DFT results

Calculations on trigonal Cu2CaBaSi2 (No. 164) with GGA-PBEsol yield a volume of 21.7 Å³ per atom.
With LAK, we obtain for MgZn2Se2Te (P3m1) a volume of 26.9 Å³ per atom.
Calculations on ScNbMoGa (P4mm) (-0.5% biaxial strain in the (110) plane) with GGA-PBEsol yield a calculated band gap of 0.00 eV.
With LDA, we obtain for cubic PbSr3S (No. 221) a volume of 34.0 Å³ per atom.
Calculations on orthorhombic GaAsO4 (No. 65) with MACE-MPA-0 (machine-learned potential) yield a volume of 10.0 Å³ per atom. Experiment gives GaAsO4 (P3121) a volume of 13.61 Å³/atom (173 K, diffraction).
With HSE, we obtain for Cd2SSe (P63mc) a calculated band gap of 1.69 eV.
With GGA-PBEsol, we obtain for hexagonal Cd5Ba (No. 191) an elastic constant C44 of 25.37 GPa, a Drude plasma energy (mean over directions) of 5.048 eV, a Drude plasma energy (in the basal plane) of 4.715 eV, a Drude plasma energy (along c) of 5.655 eV, a resistivity times mean free path, ρλ (mean over directions) of 15.76 10⁻¹⁶ Ω m² and a resistivity times mean free path, ρλ (in the basal plane) of 17.52 10⁻¹⁶ Ω m².
Calculations on monoclinic Zr2IClBr4 (No. 6) with OFR2 (remark: doubtful: it includes the strain energy of another functional's geometry) yield an energy of mixing from ZrIBr2 and ZrClBr2 in the Ama2 structure of -3.548 meV/atom.
With optB86b-vdW, we obtain for tetragonal PdNiCo4Y6 (No. 139) (remark: doubtful: it includes the strain energy of another functional's geometry) an energy of formation of -0.32 eV per atom.
With GGA-PBEsol, we obtain for orthorhombic RhIrRuTa (No. 47) an energy of formation of -0.52 eV per atom.
Calculations on tetragonal YbCs2Cl4 (No. 139) (+1.5% (001) biaxial strain, out-of-plane dimension fixed) with GGA-PBEsol yield an energy relative to the unstrained cell of 2.305 meV/atom and a mean in-plane stress, positive in tension of 0.795 GPa.
With GGA-PBEsol, we obtain for monoclinic Cd2Si2PSb3 (No. 5) a transverse speed of sound in a polycrystal of 2.272 km/s and an elastic Debye temperature of 251.0 K.
With GGA-PBEsol, we obtain for orthorhombic ordered Mg0.75Hg0.25O (No. 44) an energy of formation of -2.04 eV per atom.
Calculations on trigonal ReVP2 (No. 164) with GGA-PBEsol yield a volume of 13.2 Å³ per atom.
Calculations on trigonal Li2CaSrP2 (No. 164) with GGA-PBEsol yield a bulk modulus of 50 GPa.
With GGA-PBEsol, we obtain for monoclinic Ge2BiSbSe5 (No. 8) a lowest optical phonon at the zone centre (negative if imaginary) of -45.10 cm⁻¹.